## CrFeTl<sub>2</sub>F<sub>6</sub> in I4/mmm
r2SCAN+U results
calculated direct gap E<sub>g</sub>^dir: 1.68 eV
calculated E<sub>gap</sub> with SO coupling: 1.34 eV

## FrHTe in Amm2
HSE results
calculated direct gap E<sub>g</sub>^dir: 1.59 eV
calculated E<sub>gap</sub> with SO coupling: 1.07 eV
calculated direct gap E<sub>g</sub>,dir with spin-orbit coupling included: 1.41 eV

## UCs<sub>2</sub>Cl<sub>5</sub>F in Cm
r2SCAN+U results
calculated direct gap E<sub>g</sub>^dir: 2.08 eV
calculated E<sub>gap</sub> with SO coupling: 1.68 eV

## open-framework Si (Si24) in Cmcm
HSE results
calculated direct gap E<sub>g</sub>^dir: 1.63 eV
calculated E<sub>gap</sub> with SO coupling: 1.51 eV
observed: smallest direct gap 1.39 eV (powder, optical absorption edge), band gap 1.3 eV (Si24, orthorhombic, direct, approximate value)